Calculated properties

Formula & Symmetry & experiment & Method & Computed band gap [eV] \\
\hline
Pt11AsS24 & R-3 & - & rev-vdW-DF2 & 0.00 \\
rhombohedral K$_{2}$Sn$_{2}$O$_{3}$ & - & - & HSE06 hybrid DFT & 1.78 \\
ZnZrN2 & Pna21 & - & HSE06 hybrid DFT & 3.74 \\
MgNi$_{2}$Sb & Fm-3m & - & r²SCAN+rVV10 & 0.00 \\
orthorhombic lanthanum indate & - & - & G0W0 with spin-orbit coupling & 4.78 \\
Sr$_{3}$Ga$_{2}$N$_{4}$ & Pnna & - & HSE06 hybrid DFT & 2.78 \\
Ba3Al3N5 & P-1 & - & HSE06 hybrid DFT & 2.80 \\
Mg4Cd8Zn4Te15Se & P1 & - & HSEsol & 2.01 \\
RbBa$_{4}$Sb$_{3}$O & I4/mcm & - & G0W0 with spin-orbit coupling & 1.94 \\
ZnMnCl$_{4}$ & R-3m & - & r²SCAN+U+rVV10 & 4.23 \\
BaSr7Nb16O32 & Cm & - & r²SCANh & 1.81 \\
spinel manganese chromite & - & band gap 2.5 eV (single crystal, 10 K, optical conductivity onset from reflectivity) & r²SCAN+U+rVV10 & 2.82 \\
Ba$_{8}$ZnSn$_{7}$O$_{16}$ & Cm & - & r²SCANh & 2.04 \\
Hf$_{2}$Bi & I4/mmm & - & r2SCAN meta-GGA & 0.00 \\
monoclinic SnHgAg$_{2}$Te$_{2}$S$_{2}$ & No. 5 & - & r2SCAN meta-GGA & 0.15 \\
NbAsO$_{4}$ & Pnna & - & HSE06 hybrid DFT & 3.71 \\
dizirconium silicide (Zr$_{2}$Si) & P-62m & Zr2Si (tetragonal, I4/mcm): band gap 0 eV (metallic, no gap) & r2SCAN meta-GGA & 0.00 \\
InGaS$_{3}$ & P6$_{1}$ & band gap 2.73 eV (imaging spectroscopic ellipsometry) & HSE06 hybrid DFT & 3.17 \\
Ba3Cu4Sb4 & Immm & - & r2SCAN meta-GGA & 0.00 \\
Mg$_{5}$Te$_{4}$Se & I-4 & - & r²SCAN+rVV10 & 3.04 \\
Mg$_{4}$Sb$_{2}$O$_{9}$ & P-1 & - & HSE06 hybrid DFT & 4.21 \\
Cs4SiTe4 & P-43n & - & HSE06 hybrid DFT & 2.82 \\
KSn$_{2}$Br$_{5}$ & I4/mcm & - & HSE06 hybrid DFT & 2.98 \\
Sb$_{2}$AsS$_{2}$ & C2/m & - & r²SCAN+rVV10 & 0.36 \\
Ca$_{2}$AgTaO$_{6}$ & P2$_{1}$/m & - & r2SCAN meta-GGA & 0.83 \\
PbZn3Ni36O40 & P-1 & - & HSE06 hybrid DFT & 2.61 \\
V$_{15}$AgC$_{8}$ & Cm & - & r2SCAN meta-GGA & 0.00 \\
Zn3In2Se6 & Cm & - & HSE06 hybrid DFT & 1.80 \\
Ba$_{3}$Cu$_{4}$As$_{4}$ & C2/m & - & r2SCAN meta-GGA & 0.00 \\
Tl2Ag2GeTe4 & Fmm2 & - & evGW0 & 0.76 \\
Ca$_{2}$SF$_{2}$ & P-3m1 & - & HSE06 hybrid DFT & 4.76 \\
Rb$_{3}$GeTe$_{3}$ & C2/c & - & r²SCAN+rVV10 & 1.46 \\